compound & space group & case & expt. & functional & remark & result \\
\hline
BiSrNa & - & (10-10)-oriented film, about 7 Å thick, orientation given in the ordered crystal's axes, with calcium in place of the outermost strontium & - & r²SCAN & - & IP 3.57 eV \\
ordered Hg0.2Zn0.8S0.8Se0.2 & R3m & - & - & r²SCAN & - & cell length a 3.909 Å; length of lattice vector c 48.45 Å \\
Ni2Ca & P6_3/mmc & (10-10) surface, 8.6 Å thick film & bulk Ni2Ca (Fd-3m): band gap = 0 eV (a metal, no gap) & HSE06 & - & computed energy band gap 0.00 eV \\
inverse perovskite InSc3N & - & Sr dopant on an In site, 1-in-8 replacement & - & HSE06 & - & DOS near EF (about ±0.4 eV) 0.495 states/eV per atom \\
Sn3ZrS4Se4 & C2/m & I dopant on a S site (next to 2 Sn and 1 Zr), 1-in-8 replacement & - & PBEsol & - & substitutional energy -0.25 eV \\
RhRu5 & C2/m & (001) surface, 8.5 Å thick film & - & HSE06 & - & computed energy band gap 0.00 eV \\
Zn2PdBa & R3m & (11-20) surface, 4.4 Å thick film & - & HSE06 & - & DOS near EF (about ±0.2 eV) 0.544 states/eV per atom \\
Nb4TaSe4 & I4/m & - & - & PET-MAD-S 1.6 (machine-learned potential) & - & formation energy from the elements -0.77 eV per atom \\
Co2La & P6/mmm & Ce dopant on a La site, 1-in-8 replacement & - & LDA & - & substitutional energy 0.04 eV \\
Ag3Au13 & Amm2 & neutral antisite Ag on the Au sublattice (site 7 of 7), 32-atom supercell & - & r²SCAN+rVV10 & - & DOS near EF (about ±0.4 eV) 0.265 states/eV per atom \\
Al3B2P5 & R3m & neutral B vacancy (site 2 of 2), 30-atom supercell & - & HSE06 & doubtful: a hybrid seldom loses a moment, so this one has probably kept a false state from its start & computed largest eigenvalue gap in the neighborhood of the Fermi level 1.136 eV; computed E_LUMO − E_HOMO 0.000 eV; M_tot per cell 0.000 μB; largest local spin magnetic moment μ_spin 0.002 μB \\
ZnKRbSi & Amm2 & - & - & evGW0@r²SCAN & - & computed energy band gap 1.22 eV \\